Computed values

We ran mBJ on ordered Ge0.5Si0.5O2 [P21] (+1.6% [001] uniaxial strain) and found that its calculated energy band gap is 6.87 eV. We ran GGA-PBE on AlIn2P3 [P3m1] and found that its calculated energy band gap is 1.25 eV. When Y2InN3 [C2/c] is calculated with GGA-PBE, the calculated energy band gap is 1.39 eV. We ran GW (G0W0@PBEsol) on ScYO3 [P63/mmc] (+1.6% [1-100] uniaxial strain) and found that its calculated energy band gap is 5.38 eV. In the lab, ScYO3 (amorphous) shows a band gap of 6.0 eV (film). We ran GGA-PBEsol on SnSi5C6 [R3] and found that its calculated energy band gap is 2.22 eV. We ran r²SCAN on ordered K0.5Li0.5HS [P-4m2] (8 GPa) and found that its calculated energy band gap is 2.63 eV. We ran r2SCAN+D3(BJ) on ordered MoS1.5Te0.5 [Pmn21] and found that its calculated energy band gap is 0.78 eV. When Pb3C2Ge [P3m1] (at 2 GPa) is calculated with PBEsol+SOC, the calculated energy band gap is 0.00 eV. We ran PBE+D4 on CaB6 [Pm-3m] (ε_biax = +0.8% in the (110) plane) and found that its calculated energy band gap is 0.00 eV. Experimentally, unstrained CaB6 (Pm-3m) has a band gap of 1.0 eV (at X point, approximate, ARPES). We ran GW (G0W0@PBE) on TaScBa2O6 [Pmm2] and found that its calculated energy band gap is 2.82 eV. When TaScBa2O6 (Fm-3m) is measured, the band gap is 4.66 eV (powder, diffuse reflectance). When ordered TiTa0.5Nb0.5O4 [Pnc2] is calculated with GGA-PBEsol, the calculated energy band gap is 0.00 eV. When CdO [F-43m] (ε_biax = +1% in the (110) plane) is calculated with LDA, the calculated energy band gap is 0.00 eV. In experiments on unstrained CdO (Fm-3m), the optical gap is 2.1 eV (mostly optical values, may exceed electronic gap).